Calculated properties

According to r²SCAN+D3(BJ)-ATM, ScAlPAs in R3m (+1% biaxial strain in the (11-20) plane) has a V/N of 24.4 Å³ per atom.
According to DFT-PBEsol, ordered GaP₀.₆Sb₀.₄ in R3m (uniaxial strain ∥ [11-20]: -0.8%) has a V/N of 23.2 Å³ per atom.
According to r²SCAN+D3(BJ), 1T-PdSe₂ in P-3m1 (under an applied pressure of 1 GPa) has a V/N of 19.4 Å³ per atom. Measurements on PdSe2 (Pbca) at ambient pressure find a volume of 21.20 Å³/atom (diffraction).
According to DFT (LDA), orthorhombic PbCsBr₃ (uniaxial strain ∥ [001]: +0.8%) has a V/N of 34.3 Å³ per atom. In the lab, unstrained PbCsBr3 (Pnma) shows a volume of 39.83 Å³/atom (diffraction).
According to DFT-r2SCAN, A15 PtNb₃ in Pm-3n has a V/N of 17.3 Å³ per atom. Experiment gives it a volume of 17.13 Å³/atom (diffraction).
According to r²SCAN+SOC, Zn₃Hg₂Cd₃S₈ in P3m1 (under an applied pressure of 3 GPa) has a V/N of 22.2 Å³ per atom.
At the r²SCAN+D3(BJ)-ATM level, ordered Mg₀.₇₅Zn₀.₂₅Te in P-43m shows a V/N of 32.0 Å³ per atom.
According to r²SCAN+D3(BJ)-ATM, Ag₃Au in I4/mmm (biaxial ε_∥ = -1%, (001) plane) has a V/N of 17.0 Å³ per atom.
According to BEEF-vdW, TaMoSe2Te2 in P3m1 (-1.6% biaxial strain in the (0001) plane) has a V/N of 24.6 Å³ per atom.
According to DFT-r2SCAN, Ca₂SrBaO₂S₂ in P3m1 has a V/N of 24.6 Å³ per atom.
According to MACE-MPA-0 (machine-learned potential), VNbO₅ in Ama2 has a V/N of 21.2 Å³ per atom.
According to DFT-r2SCAN, MoCs₂O₂S₂ in C2/c (biaxial ε_∥ = -3.6%, (001) plane) has a V/N of 27.9 Å³ per atom.